formula; symmetry; system; functional; result; lab value
rhombohedral zinc germanium dinitride; R3m, no. 160; -; PET-OMat-S+D3(BJ) (machine-learned potential); elastic modulus C44 69.22 GPa; -
rhombohedral SnSi9; R3m, no. 160; -; PET-OMat-S (machine-learned potential); "elastic modulus C44 45.87 GPa; Poisson's ratio from the Hill-averaged bulk and shear moduli 0.225; Vickers hardness (empirical model) 7.829 GPa; polycrystalline longitudinal elastic wave velocity vl 7.173 km s⁻¹; polycrystalline transverse sound velocity 4.274 km s⁻¹; θD from elastic constants 504.8 K"; -
tetragonal Al2CuRu; P4/mmm, no. 123; -; PET-OMat-S (machine-learned potential); "elastic modulus C44 99.35 GPa; Poisson's ratio from the Hill-averaged bulk and shear moduli 0.263; polycrystalline longitudinal elastic wave velocity vl 6.309 km s⁻¹; polycrystalline transverse sound velocity 3.576 km s⁻¹; θD from elastic constants 498.2 K"; -
cubic Cd3In; Pm-3m, no. 221; on the lattice of NbCd3; PBE; "elastic modulus C44 10.20 GPa; Poisson's ratio from the Hill-averaged bulk and shear moduli 0.420; polycrystalline longitudinal elastic wave velocity vl 3.627 km s⁻¹; polycrystalline transverse sound velocity 1.347 km s⁻¹; θD from elastic constants 167.6 K"; -
TiHfCN; P4/mmm; -; SevenNet-l3i5 (machine-learned potential); "elastic modulus C44 148.6 GPa; Poisson's ratio from the Hill-averaged bulk and shear moduli 0.244; polycrystalline longitudinal elastic wave velocity vl 7.225 km s⁻¹; polycrystalline transverse sound velocity 4.202 km s⁻¹; θD from elastic constants 619.8 K"; TiHfCN (alloy, Fm-3m): Poisson's ratio = 0.21 (sound velocity)
hexagonal molybdenum mononitride; P6_3/mmc, no. 194; on the lattice of NbN; PET-MAD-S 1.6 (machine-learned potential); elastic modulus C44 103.4 GPa; -
MgZnTe2; P-4m2; -; PET-OMat-S (machine-learned potential); "elastic modulus C44 21.43 GPa; Poisson's ratio from the Hill-averaged bulk and shear moduli 0.314; polycrystalline longitudinal elastic wave velocity vl 3.664 km s⁻¹; polycrystalline transverse sound velocity 1.907 km s⁻¹; θD from elastic constants 200.0 K"; -
palladium; -; -; PBE+SOC; "elastic modulus C44 70.45 GPa; Poisson's ratio from the Hill-averaged bulk and shear moduli 0.380; polycrystalline longitudinal elastic wave velocity vl 4.383 km s⁻¹; polycrystalline transverse sound velocity 1.928 km s⁻¹; θD from elastic constants 261.4 K"; C44 = 71.37 GPa (single crystal, 293 K, ultrasonic), Poisson's ratio = 0.394 (fcc, 298 K, annealed), longitudinal speed of sound = 4372 m/s (polycrystal, 293 K), transverse speed of sound = 1900 m/s (fcc), Debye temperature = 275 K (fcc, 298 K, calorimetric)
wolfram; -; -; revPBE; "elastic modulus C44 139.3 GPa; Poisson's ratio from the Hill-averaged bulk and shear moduli 0.294; polycrystalline longitudinal elastic wave velocity vl 5.169 km s⁻¹; polycrystalline transverse sound velocity 2.792 km s⁻¹; θD from elastic constants 365.9 K"; C44 = 151.4 GPa (bcc, single crystal, 298 K), Poisson's ratio = 0.28 (wire), longitudinal speed of sound = 5220 m/s (298 K, annealed), transverse speed of sound = 2.89 km/s (polycrystal, 295 K), Debye temperature = 383 K (calorimetric, limit T to 0 K)
Co4SiGe3; R3; -; PBEsol; "elastic modulus C44 88.75 GPa; Poisson's ratio from the Hill-averaged bulk and shear moduli 0.291; polycrystalline longitudinal elastic wave velocity vl 6.123 km s⁻¹; polycrystalline transverse sound velocity 3.325 km s⁻¹; θD from elastic constants 488.4 K"; -
rhombohedral Zn5Hg2S6Se; R3m, no. 160; -; SevenNet-l3i5 (machine-learned potential); elastic modulus C44 17.41 GPa; -
tetragonal AlInGaN3; P4mm, no. 99; -; PET-OMat-S (machine-learned potential); elastic modulus C44 100.3 GPa; -
rhombohedral VScC2; R-3m, no. 166; -; PET-MAD-S 1.6 (machine-learned potential); "elastic modulus C44 182.5 GPa; Poisson's ratio from the Hill-averaged bulk and shear moduli 0.199; polycrystalline longitudinal elastic wave velocity vl 9.755 km s⁻¹; polycrystalline transverse sound velocity 5.982 km s⁻¹; θD from elastic constants 898.0 K"; -
rock-salt hafnium(III) nitride; Fm-3m, no. 225; -; r²SCAN; "elastic modulus C44 127.3 GPa; Poisson's ratio from the Hill-averaged bulk and shear moduli 0.258; polycrystalline longitudinal elastic wave velocity vl 6.096 km s⁻¹; polycrystalline transverse sound velocity 3.484 km s⁻¹; θD from elastic constants 510.9 K"; C44 = 150 GPa (rock salt), Poisson's ratio = 0.25 (cubic), Debye temperature = 291 K (NaCl type, 298 K, diffraction, X-ray Debye-Waller factors)
CdHgTe2; P-4m2; -; RPBE; "elastic modulus C44 13.24 GPa; Poisson's ratio from the Hill-averaged bulk and shear moduli 0.332; polycrystalline longitudinal elastic wave velocity vl 2.591 km s⁻¹; polycrystalline transverse sound velocity 1.300 km s⁻¹; θD from elastic constants 128.8 K"; -
tetragonal niobium monoarsenide; I4_1md, no. 109; -; r²SCAN; "elastic modulus C44 90.10 GPa; Poisson's ratio from the Hill-averaged bulk and shear moduli 0.266; polycrystalline longitudinal elastic wave velocity vl 6.130 km s⁻¹; polycrystalline transverse sound velocity 3.460 km s⁻¹; θD from elastic constants 440.6 K"; Debye temperature = 450 K (Weyl semimetal phase, single crystal, calorimetric, thermal relaxation calorimetry)
cubic PtHfSi; F-43m, no. 216; -; PBEsol; "elastic modulus C44 86.68 GPa; Poisson's ratio from the Hill-averaged bulk and shear moduli 0.322; polycrystalline longitudinal elastic wave velocity vl 4.738 km s⁻¹; polycrystalline transverse sound velocity 2.426 km s⁻¹; θD from elastic constants 306.9 K"; -
tetragonal ZnCdSe2; P-4m2, no. 115; -; Stillinger-Weber (force field); "elastic modulus C44 30.72 GPa; Poisson's ratio from the Hill-averaged bulk and shear moduli 0.287; polycrystalline longitudinal elastic wave velocity vl 4.216 km s⁻¹; polycrystalline transverse sound velocity 2.304 km s⁻¹; θD from elastic constants 261.2 K"; -
tetragonal VWCrO6; P-42_1m, no. 113; -; MACE-MPA-0 (machine-learned potential); elastic modulus C44 85.14 GPa; -
ScCu2GaO4; P-3m1; -; SevenNet-l3i5 (machine-learned potential); "elastic modulus C44 24.87 GPa; Poisson's ratio from the Hill-averaged bulk and shear moduli 0.353; polycrystalline longitudinal elastic wave velocity vl 6.322 km s⁻¹; polycrystalline transverse sound velocity 3.010 km s⁻¹; θD from elastic constants 438.1 K"; -
tetragonal PbSiGe2; P-4m2, no. 115; on the lattice of SnSiGe2; PBEsol; elastic modulus C44 34.52 GPa; -
lonsdaleite-type elemental tin; -; -; vdW-DF-cx; "elastic modulus C44 17.03 GPa; Poisson's ratio from the Hill-averaged bulk and shear moduli 0.275; Vickers hardness (empirical model) 3.241 GPa; polycrystalline longitudinal elastic wave velocity vl 3.547 km s⁻¹; polycrystalline transverse sound velocity 1.976 km s⁻¹; θD from elastic constants 198.7 K"; "Sn (I41/amd): Vickers hardness = 5 kgf/mm² (typical value), transverse speed of sound = 1.67 km/s (polycrystal, 295 K); Sn (phase not stated): longitudinal speed of sound = 3.32 km/s (plate (bulk) velocity), Debye temperature = 199 K (calorimetric, low-temperature limit); Sn (β (white), I41/amd): Poisson's ratio = 0.332"
rhombohedral CoCuOSe; R3m, no. 160; -; PET-MAD-S 1.6 (machine-learned potential); "elastic modulus C44 15.82 GPa; Poisson's ratio from the Hill-averaged bulk and shear moduli 0.359; polycrystalline longitudinal elastic wave velocity vl 5.153 km s⁻¹; polycrystalline transverse sound velocity 2.413 km s⁻¹; θD from elastic constants 336.1 K"; -
tetragonal Pb4AuRh; I422, no. 97; -; PET-OMat-S (machine-learned potential); elastic modulus C44 12.37 GPa; -
face-centered cubic elemental magnesium; -; -; optB88-vdW; "elastic modulus C44 18.60 GPa; Poisson's ratio from the Hill-averaged bulk and shear moduli 0.310; polycrystalline longitudinal elastic wave velocity vl 5.346 km s⁻¹; polycrystalline transverse sound velocity 2.805 km s⁻¹; θD from elastic constants 329.5 K"; "Mg (P63/mmc): Poisson's ratio = 0.29 (isotropic), longitudinal speed of sound = 5823 m/s (293 K), transverse speed of sound = 3.05 km/s (drawn, annealed); Mg (hexagonal, P63/mmc): Debye temperature = 330 K"
tetragonal MnTiCa2O6; P4/mmm, no. 123; -; PET-OMat-S (machine-learned potential); "elastic modulus C44 95.05 GPa; Poisson's ratio from the Hill-averaged bulk and shear moduli 0.238; polycrystalline longitudinal elastic wave velocity vl 8.562 km s⁻¹; polycrystalline transverse sound velocity 5.017 km s⁻¹; θD from elastic constants 738.0 K"; -
AgCuAl4; P4/mmm; -; PET-OMAD-S (machine-learned potential); elastic modulus C44 36.58 GPa; -
zinc monoxide; -; -; MACE-MPA-0 (machine-learned potential); elastic modulus C44 35.12 GPa; C44 = 42.5 GPa (at room temperature, on a single crystal)
rhombohedral Ge3SiC; R3m, no. 160; -; GFN1-xTB (tight binding); "elastic modulus C44 35.66 GPa; Poisson's ratio from the Hill-averaged bulk and shear moduli 0.361; Vickers hardness (empirical model) 3.952 GPa; polycrystalline longitudinal elastic wave velocity vl 5.218 km s⁻¹; polycrystalline transverse sound velocity 2.436 km s⁻¹; θD from elastic constants 303.8 K"; -
rhombohedral Mg5S4Te; R3m, no. 160; -; PET-OMAD-S+D3(BJ) (machine-learned potential); elastic modulus C44 13.14 GPa; -
hexagonal SnCu; P6_3/mmc, no. 194; on the lattice of AuSn; PET-OMat-S (machine-learned potential); "elastic modulus C44 15.39 GPa; Poisson's ratio from the Hill-averaged bulk and shear moduli 0.297; polycrystalline longitudinal elastic wave velocity vl 3.023 km s⁻¹; polycrystalline transverse sound velocity 1.623 km s⁻¹; θD from elastic constants 187.4 K"; -
cubic TaNb; Pm-3m, no. 221; -; PBE; "elastic modulus C44 46.60 GPa; Poisson's ratio from the Hill-averaged bulk and shear moduli 0.376; polycrystalline longitudinal elastic wave velocity vl 4.462 km s⁻¹; polycrystalline transverse sound velocity 1.987 km s⁻¹; θD from elastic constants 253.6 K"; TaNb (alloy, Im-3m): Debye temperature = 239 K (calorimetric, T³ term of normal-state heat capacity)